Computed values

When ZnMn3Te4 (R3m) is calculated with HSE (remark: not the ground state), the hole effective mass (harmonic mean over directions) is 0.272 m0 and the maximum spin magnetic moment on a single atom is 4.704 μB.
When MgBeSnPbP2As2 (P1) is calculated with SG4, the G_VRH is 28.48 GPa, the Young's modulus E in the Hill approximation is 73.88 GPa, the highest phonon frequency at q = 0 for the cell used in the calculation is 572.4 1/cm, the energy of mixing ΔE_mix (reference states: MgBeSn2P2As2 and MgBePb2P2As2, both in space group P1) is -4.997 meV per atom, the Hill-averaged Poisson ratio is 0.297 and the longitudinal wave velocity of the polycrystalline aggregate is 4.437 km s⁻¹.
When TiAgScS4 (Imma, #74) is calculated with GGA-PBEsol, the formation energy is -1.32 eV atom⁻¹.
When AlGaInN3 (Cm, #8) is calculated with r²SCAN, the volume is 12.3 A^3/atom.
When GaAlZn4Y6 (C2/m, #12) is calculated with SevenNet-0 (machine-learned potential), the volume is 23.1 A^3/atom.
We ran HSE on Y2ZnF8 (C2/m, #12) and found that its formation energy is -3.81 eV atom⁻¹.
When AlGaP2 (P-4m2, #115) is calculated with r²SCAN, the lowest zone-center optical phonon frequency (negative if imaginary) is 101.5 1/cm, the κl,avg (300 K) is 47.59 W/(m K), the lattice thermal conductivity κ⊥ (normal to c) at room temperature is 53.62 W/(m K), the phonon thermal conductivity along the c-axis at room temperature is 35.52 W/(m K) and the mean κ_lat of the monoisotopic crystal at room temperature is 49.03 W/(m K).
We ran GGA-PBEsol on FeMn (Pm-3m) and found that its calculated Eg is 0.00 eV.
When Cd4RbP2As (R-3m, #166) (ε_biax = +0.5% in the (0001) plane) is calculated with MACE-MPA-0 (machine-learned potential) (remark: without LO-TO splitting), the ω_max(Γ) is 242 1/cm.
When CaCd2ZnO4 (Imma) is calculated with MACE-MPA-0 (machine-learned potential) (remark: without LO-TO splitting), the ω_max(Γ) is 475 1/cm.
We ran r²SCAN+rVV10 on Al4NbTi3 (Pm, #6) and found that its volume is 16.1 A^3/atom.
Experiment gives unstrained Cu3AsS4 (Pmn21) a volume of 18.37 Å³/atom (diffraction). When Cu3AsS4 (P-43m) (+0.8% biaxial strain in the (001) plane) is calculated with PET-OMAD-S (machine-learned potential), the volume is 17.9 A^3/atom.
When Cu2SiCl6 (R3) is calculated with DFT-LDA, the calculated Eg is 1.59 eV.
We ran MACE-MPA-0 (machine-learned potential) on In8PdNi3 (Pm-3m, #221) and found that its G_VRH is 32.00 GPa, its Young's modulus E in the Hill approximation is 83.09 GPa, its highest phonon frequency at q = 0 for the cell used in the calculation is 168.1 1/cm, its energy of mixing ΔE_mix (reference states: PdIn2 and NiIn2, both in space group Fm-3m) is 1.928 meV per atom, its Hill-averaged Poisson ratio is 0.298 and its longitudinal wave velocity of the polycrystalline aggregate is 3.743 km s⁻¹.
We ran GGA-PBEsol on Sn3PtS7Se (R3m, #160) and found that its calculated minimum direct energy gap is 0.709 eV.
When CoCuS2 (P21/m, #11) is calculated with HSE (remark: doubtful), the volume is 16.2 A^3/atom.
We ran r²SCAN0 on ScHgOSe (C2/m, #12) and found that its calculated Eg is 2.26 eV.
We ran HISS on YBa3 (Cmmm, #65) and found that its DOS within ~0.2 eV of EF is 1.017 states/eV per atom and its avg. Fermi velocity vF is 2.438 10⁵ m/s.
We ran HSE on Al3ZnSc3Si2 (P-62m, #189) and found that its DOS within ~0.2 eV of EF is 0.372 states/eV per atom.
We ran GFN1-xTB (tight binding) on SiC (silicon carbide) (C2/m, #12) and found that its lowest zone-center optical phonon frequency (negative if imaginary) is 207.9 1/cm.
When WNbSSe3 (P3m1, #156) is calculated with optB88-vdW, the calculated Eg is 0.00 eV.
We ran HSE on rock-salt magnesium sulfide and found that its calculated Eg is 3.79 eV.
When RhMo (Cmmm, #65) is calculated with r²SCAN, the volume is 14.7 A^3/atom.
When Co2Ru3Nb (P-6m2, #187) is calculated with GGA-PBEsol, the C13 is 173.1 GPa, the C33 is 485.0 GPa, the C44 is 75.31 GPa, the maximum spin magnetic moment on a single atom is 1.032 μB, the Hill-averaged Poisson ratio is 0.362 and the longitudinal wave velocity of the polycrystalline aggregate is 5.893 km s⁻¹.
We ran GGA-PBEsol on Co2HfSi2 (I4/mmm, #139) and found that its basal-plane ρe-ph at room temperature is 18.55 μΩ·cm, its ρph(300 K) along c is 7.603 μΩ·cm, its EPC constant λ is 0.217 and its mean free path le of conduction electrons at room temperature is 10.43 nm.
When RhFeBaP2 (I-4m2, #119) (ε_[001] = -0.5%, uniaxial) is calculated with HSE, the volume is 18.5 A^3/atom.
In the lab, unstrained NiSi (Pnma) shows a volume of 12.10 Å³/atom (diffraction). We ran AM05 on B20 NiSi (P213) (-2% biaxial strain in the (001) plane) and found that its volume is 11.0 A^3/atom.
We ran GGA-PBEsol on LaCuSi (P63/mmc) (remark: without LO-TO splitting) and found that its ω_max(Γ) is 293 1/cm.
We ran r²SCAN on CaSrGe2Se4 (P2/m, #10) (ε_biax = -1.2% in the (001) plane) and found that its lowest zone-center optical phonon frequency (negative if imaginary) is -39.58 1/cm, its relative permittivity εr (electronic contribution, averaged over directions) is 9.292 and its directionally averaged long-wavelength refractive index is 3.048.
We ran r²SCAN on La6Sb3Se2S (C2/m, #12) (ε_[010] = -1.5%, uniaxial) and found that its d_max from La to its first coordination shell is 3.225 Å and its mean strain normal to the load axis is 0.153 %.
We ran r²SCAN on AlGaB3N5 (R3m, #160) (at a pressure of 5 GPa) (remark: without LO-TO splitting) and found that its ω_max(Γ) is 1254 1/cm.
When Pd4CdSc (F-43m, #216) is calculated with GGA-PBEsol, the volume is 16.6 A^3/atom.